{"formula": "Cd3Se2Te", "sg": "Cmc21", "case": "-2.4% uniaxial strain along [100]", "xc": "PBEsol", "strain energy Es [meV atom⁻¹]": 2.297, "uniaxial stress (+ tensile, − compressive) [GPa]": -1.025}
{"formula": "Nb2VTaO10", "sg": "P1", "xc": "PBE", "V/N [Å³ per atom]": 13.8}
{"formula": "ZnMgO2", "sg": "P3m1", "xc": "PBEsol", "computed band gap Eg [eV]": 1.58, "experiment": "ZnMgO2 (alloy, P63mc): band gap = 4.5 eV (film)"}
{"formula": "NiCuCl4", "sg": "Cmmm", "case": "at the lattice parameters of CuFeCl4", "xc": "PBE", "total magnetic moment per atom [μB/atom]": 0.17}
{"formula": "BiMnO3", "sg": "Pm-3m", "xc": "PBEsol", "total magnetic moment per atom [μB/atom]": 0.74, "experiment": "BiMnO3 (monoclinic distorted perovskite, C2/c): saturation moment per atom = 0.72 μB (ceramic, 5 K, magnetometry)"}
{"formula": "rhombohedral cesium tribromogermanate", "sg": "R3m", "case": "-1% (0001) biaxial strain", "xc": "WC", "computed band gap Eg [eV]": 1.47}
{"formula": "Fe7V2Sr4O17", "sg": "C2", "xc": "PBE+U", "V/N [Å³ per atom]": 13.0}
{"formula": "zirconium chloride", "sg": "P2/c", "case": "uniaxial strain ε = -1% along [100]", "xc": "PBE+D3(BJ)", "V/N [Å³ per atom]": 27.4, "experiment": "unstrained ZrCl4 (P2/c): volume = 27.82 Å³/atom (diffraction)"}
{"formula": "GeC5Si2", "sg": "Cm", "xc": "PET-OMat-S (machine-learned potential)", "V/N [Å³ per atom]": 9.6}
{"formula": "diindium monoxide", "sg": "Pn-3m", "xc": "RPBE", "electronic DOS in a window of about ±0.2 eV centered on the Fermi energy [states/eV per atom]": 0.570}
{"formula": "Ni2Pd", "sg": "Immm", "xc": "EAM (force field)", "isotropic shear modulus μ (Hill approximation) [GPa]": 50.88, "polycrystalline Young's modulus (Hill) [GPa]": 136.9, "VRH Poisson's ratio": 0.345, "speed of sound (longitudinal, polycrystalline) [km s⁻¹]": 4.647, "S-wave velocity of the polycrystalline material [km s⁻¹]": 2.258, "θD from the mean sound velocity [K]": 326.2}
{"formula": "Ga2PAs", "sg": "P3m1", "xc": "PBE", "electron effective mass m* [m_0]": 0.18}
{"formula": "ZnPbSSe", "sg": "R3m", "xc": "PET-MAD-S 1.6 (machine-learned potential)", "lowest zone-center optical phonon frequency (negative if imaginary) [cm^-1]": 31.60}
{"formula": "GaIn3Te4", "sg": "Cmmm", "xc": "PET-MAD-S 1.6 (machine-learned potential)", "bulk modulus [GPa]": 38}
{"formula": "Fe2Co2PdNi3", "sg": "Pmm2", "xc": "PET-OMat-S (machine-learned potential)", "remark": "without LO-TO splitting", "top zone-centre optical mode [cm^-1]": 267}
{"formula": "InAl5Sb6", "sg": "P31m", "xc": "r2SCAN", "remark": "doubtful", "electron effective mass m* [m_0]": 0.31}
{"formula": "In2Ag", "sg": "I4/mmm", "case": "under an applied pressure of 2 GPa", "xc": "PBE", "electronic DOS in a window of about ±0.2 eV centered on the Fermi energy [states/eV per atom]": 0.425, "mean Fermi speed [10⁵ m/s]": 11.59}
{"formula": "SnSi5", "sg": "P3m1", "case": "-1% biaxial strain in the (0001) plane", "xc": "PBE", "V/N [Å³ per atom]": 22.4}
{"formula": "Re4S3Te5", "sg": "P3m1", "xc": "rev-vdW-DF2", "electronic DOS in a window of about ±0.4 eV centered on the Fermi energy [states/eV per atom]": 0.765}
{"formula": "yttrium monoaluminate", "sg": "R32", "xc": "HSE06@PBE", "computed minimum vertical band gap [eV]": 6.014}
{"formula": "AgTe", "sg": "F-43m", "xc": "PET-MAD-S 1.6 (machine-learned potential)", "V/N [Å³ per atom]": 30.6, "experiment": "AgTe (Pnma): volume = 25.74 Å³/atom (diffraction)"}
{"formula": "Ba3BVO7", "sg": "P63mc", "xc": "PBE+U", "V/N [Å³ per atom]": 17.3}
{"formula": "CaSrF4", "sg": "P4/mmm", "xc": "PBE", "density [g/cm^3]": 3.664, "average distance from each atom to its closest neighbor [angstrom]": 2.441, "cell length a [angstrom]": 4.018, "c lattice constant [angstrom]": 5.718, "average distance from the Sr site to its 8 nearest neighbors [angstrom]": 2.505}
{"formula": "PtHfS2Se2", "sg": "Pm", "case": "+2.25% shear, axes [010] and [100]", "xc": "PBE+D3(BJ)", "lowest zone-center optical phonon frequency (negative if imaginary) [cm^-1]": 75.00}